Calculated properties

Calculations on the (111) surface of Zr2Ge (space group I4/mcm) with r²SCAN yield an E_surf of 2.03 J m-2.

Calculations on RbRhS2 (space group R-3m, No. 166) with r2SCAN+rVV10 yield an atomic volume of 20.8 A^3/atom.

Calculations on lead dioxide (space group P2/m, No. 10) with a learned potential, quasi-harmonic to first order, on a structure that the potential relaxed and DFT didn't yield a direction-averaged linear CTE at 300 K (MLIP) of 5.3 ×10⁻⁶ K⁻¹, a mean αL (ML potential, 300–1000 K) of 6.7 ×10⁻⁶ K⁻¹, an average Grüneisen parameter at 300 K from a machine-learning potential of 0.28 and a thermal pressure coefficient αK_T at 300 K (MLIP) of 0.61 MPa/K. Measurements on PbO2 (P42/mnm) find a linear thermal expansion coefficient of 7.9 10⁻⁶/K (298 to 366 K).

With r²SCAN, we obtain for Ag9Au17Te (space group Imm2, No. 44) a calculated band-gap energy of 0.00 eV.

With r2SCAN, against HSE06's band edges, we obtain for a K_Sr center in SrB2S4 (space group Cccm, No. 66) a defect donor level below the conduction band edge of 2.82 eV, an energy of the defect's acceptor level (E_VBM = 0) of 0.65 eV and a min(ET − EV, EC − ET) for the deepest defect level of 0.65 eV.

Calculations on a (100)-oriented ordered Hf0.5Zr0.5O2 surface (space group Cmmm, No. 65) with r²SCAN yield an E_surf of 1.18 J m-2.

Calculations on Rb2LiNbTe4 (space group Fddd, No. 70) with r2SCAN+rVV10 yield a theoretical density of 4.29 g cm⁻³, a formation energy with respect to competing phases of 13 meV/atom and a cohesive energy Ec of 3.45 eV per atom.

With HSE06, we obtain for tetradymite-type Bi2TeSe2 a calculated band-gap energy of 1.19 eV. When Bi2TeSe2 (alloy, R-3m) is measured, the band gap is 0.25 eV (ARPES at 10-80 K).

With the study of doping limits (r2SCAN, against HSE06's band edges), we obtain for RbCdBr3 (space group Pnma) an n-type Fermi-level limit below EC of -0.43 eV.

Calculations on CsTh6Al7Ge2Si9 (space group P-6m2, No. 187) with r²SCAN yield an atomic volume of 22.4 A^3/atom.

With r²SCAN, we obtain for In2Zr8N9 (space group R-3m, No. 166) a total magnetic moment per atom of 0.00 μB/atom.

With r2SCAN+rVV10, we obtain for tungstenite (tungsten disulfide) (space group P63/mmc, No. 194) (remark: without LO-TO splitting) a highest phonon wavenumber at q = 0 (without LO–TO splitting) of 442 cm^-1. As measured, WS2 (P63/mmc) has a highest zone-centre phonon of 438 cm⁻¹ (at 300 K, by infrared reflectance, on a pressed pellet).

Calculations on YCoSi2 (space group Cmcm, No. 63) with r²SCAN yield an incompressibility of 133 GPa.

Calculations on a (021)-oriented HfTcSi2 surface (space group Pbam, No. 55) with r²SCAN yield an E_surf of 2.08 J m-2.

With r²SCAN, we obtain for Ta2NbO3 (space group P4/mmm, No. 123) a formation enthalpy of -2.18 eV per atom.

Calculations on Mn5O8 (space group P63mc, No. 186) with r2SCAN+U yield a ΔG(*OH) of 1.00 eV, an overpotential for the oxygen evolution reaction (OER) of 0.93 V, a ΔG_O* − ΔG_OH* of 2.16 eV and an absolute difference between 1.6 eV and the free energy change of the OH-to-O step of 0.56 eV.

With r2SCAN+U, we obtain for Ti21W2O48 (space group P222, No. 16) a formation enthalpy of -3.16 eV per atom.

Calculations on MgVRh2 (space group Fm-3m, No. 225) with r²SCAN yield an atomic volume of 14.1 A^3/atom.

Calculations on Tb2Tc3Ga (space group P63/mmc, No. 194) with r²SCAN yield a formation enthalpy of -0.36 eV per atom.

With r²SCAN, we obtain for a V_La^{0} center in La3Au8Ga3 (space group C2/m, No. 12) (μ_La at the La-rich limit) a formation energy E_f of 3.55 eV.

With r²SCAN, we obtain for a (310)-oriented HfZr2S surface (space group P42/n, No. 86) an E_surf of 1.63 J m-2.

Calculations on CaBe2Ge2-type HoIr2Si2 with r²SCAN yield a shear elastic modulus of 70 GPa and a Young's modulus of 188 GPa.

Calculations on LiBiO2(OH)2 (space group P21/c) with r2SCAN+rVV10 yield a formation enthalpy of -1.27 eV per atom.

Calculations on CsKAgPO4 (space group Pnma, No. 62) with r²SCAN yield a theoretical density of 4.32 g cm⁻³, a formation energy with respect to competing phases of 2 meV/atom and a cohesive energy Ec of 4.39 eV per atom.